compound & symmetry & system & measured & theory & remark & result \\
\hline
monoclinic barium bismuthate & C2/m & - & volume 16.42 Å³/atom (diffraction) & GGA-PBEsol & - & volume 16.4 Å³/atom \\
rhombohedral Sr$_4$In$_2$Ga(10-11) slab & R-3m & slab thickness = 4.8 Å & - & WC & - & work function 2.40 eV \\
Nb6Ni7 & R-3m & (10-11) surface, 12.4 Å film & - & HISS & - & calculated band gap 0.00 eV \\
tetragonal Ti$_3$MoWRh & I4/mmm & - & - & r2SCAN meta-GGA & - & formation energy -0.32 eV/atom \\
α-diniobium carbide & Pnma & - & NbC0.5 (alloy, orthorhombic): band gap 0 eV (a metal, no gap) & SCAN+rVV10 & - & calculated band gap 0.00 eV \\
tetragonal Ta$_3$W$_5$(110) slab & P4/mmm & slab thickness = 11.3 Å & - & r2SCAN+SOC & - & calculated band gap 0.00 eV \\
NiSb7Te6 & P1 & middle pair & - & GGA-PBEsol & - & shortest distance between the two Ni atoms 4.143 Å \\
ScWN3 & P21/m & - & - & r2SCAN meta-GGA & - & electron effective mass 0.73 m_e \\
tetragonal Zr$_2$Si (dizirconium silicide) & I4/mcm & Mn atom occupying a Zr lattice site (Mn$_{\mathrm{Zr}}$), 1 of 16 replaced & - & HSE06 hybrid DFT & doubtful: it includes the strain energy of another functional's geometry & substitution energy 2.03 eV \\
orthorhombic ordered Cd$_{0.75}$Zn$_{0.25}$S$_{0.25}$Se$_{0.75}$ & Amm2 & Cu atom occupying a Zn lattice site (Cu$_{\mathrm{Zn}}$), 1 of 4 replaced & - & r2SCAN meta-GGA & - & lattice constant a 4.191 Å; lattice constant b 8.350 Å; lattice constant c 11.97 Å; mean distance from the doped site to its 4 nearest neighbours 2.431 Å; change in volume per atom -0.665 % \\
monoclinic YSc$_2$Te$_4$(001) slab & C2/m & slab thickness = 6.4 Å & - & r2SCAN+SOC & - & density of states within about 0.2 eV of the Fermi level 0.509 states/eV per atom \\
orthorhombic WTiO$_4$(110) slab & Pmc2$_1$ & slab thickness = 3.6 Å & - & r2SCAN meta-GGA & - & mean distance to the nearest neighbour 1.839 Å; distance between the film's outermost nuclei 2.240 Å; shortest distance between two atoms 1.810 Å \\
V3S4 & P63/m & Br substituting for S (4-fold site), 1 in 16 & - & r2SCAN meta-GGA & - & substitution energy 0.75 eV \\
monoclinic Cd$_3$Zn$_6$Se$_3$AsTe$_5$ & Cm & large pair separation & - & SOGGA & - & calculated widest gap near the Fermi level 0.455 eV; calculated gap between filled and empty levels 0.000 eV \\
orthorhombic Sc$_2$SbSe(001) slab & Pnma & slab thickness = 6.7 Å & - & r2SCAN meta-GGA & - & density of states within about 0.2 eV of the Fermi level 1.187 states/eV per atom \\
rhombohedral Sc$_4$Pd$_2$AgIn & R-3m & - & - & SevenNet-l3i5 (machine-learned potential) & - & lowest optical phonon at the zone centre (negative if imaginary) -36.19 cm⁻¹ \\
Hf4NiSi & P4/mcc & neutral Hf vacancy, 24-atom cell, from the pure elements & - & GGA-PBEsol & - & formation energy 3.33 eV \\
monoclinic Y$_2$GaGe$_2$ & C2/m & - & - & MACE-MPA-0 (machine-learned potential) & - & volume 22.0 Å³/atom \\
Nb2Pt3 & Immm & (001) surface, 14.2 Å film & - & GGA-PBEsol & - & calculated band gap 0.00 eV \\
1T-titanium diselenide & P-3m1 & As atom occupying a Ti lattice site (As$_{\mathrm{Ti}}$), 1 of 9 replaced & - & HSE06 hybrid DFT & doubtful: it includes the strain energy of another functional's geometry & substitution energy 4.24 eV \\
SrPd4Ag & F-43m & Cd substituting for Ag, 25% Cd & - & HSE06 hybrid DFT & - & density of states within about 0.4 eV of the Fermi level 0.475 states/eV per atom \\
orthorhombic Ti$_6$InBi & Amm2 & neutral missing Ti atom (v$_{\mathrm{Ti}}$) (site 3 of 4), 32-atom cell, chemical potentials of the pure elements & - & GGA-PBEsol & - & formation energy 1.40 eV \\
orthorhombic ordered Ta$_{0.625}$Nb$_{0.375}$N & Amm2 & - & - & PET-OMat-S (machine-learned potential) & - & bulk modulus 341 GPa \\
KLiO & Cmce & - & - & GAM & doubtful: it includes the strain energy of another functional's geometry & formation energy -1.18 eV/atom \\
monoclinic In$_7$As$_2$Sb$_5$ & C2/m & neutral Sb on the As site (Sb$_{\mathrm{As}}$), 42-atom cell, chemical potentials of the pure elements & - & GGA-PBEsol & - & formation energy 0.17 eV \\
CaMg2Cu4 & I4/mmm & (100) surface, 6.6 Å film & - & GGA-PBEsol & doubtful & density of states within about 0.2 eV of the Fermi level 0.499 states/eV per atom \\
cubic BaSnO3 & Pm-3m & Si substituting for Sn, 1 in 8 & - & HSE06 hybrid DFT & doubtful: it includes the strain energy of another functional's geometry & substitution energy -1.50 eV \\
tetragonal In$_8$Sn & I4/mmm & - & - & r2SCAN meta-GGA & - & volume 26.5 Å³/atom \\
tetragonal V$_8$Cr(100) slab & I4/mmm & slab thickness = 17.7 Å & - & HSE06 hybrid DFT & - & calculated band gap 0.00 eV \\
orthorhombic ordered CsLi$_2$As$_{0.5}$Sb$_{0.5}$ & Pmm2 & Pt atom occupying a Li lattice site (Pt$_{\mathrm{Li}}$) (next to 1 As, 3 Li and 2 Sb), 1 of 16 replaced & - & GGA-PBEsol & - & substitution energy 0.91 eV \\
monoclinic CuNiO$_2$(100) slab & C2/m & slab thickness = 9.7 Å & CuNiO2 (phase not stated): band gap 2.4 eV (sol-gel film, grain size 115 nm) & GGA-PBEsol & - & calculated band gap 0.00 eV \\
triclinic BaSnNb$_2$O$_8$ & P-1 & - & - & RS-DDH & - & calculated widest gap near the Fermi level 7.239 eV; calculated gap between filled and empty levels 7.239 eV \\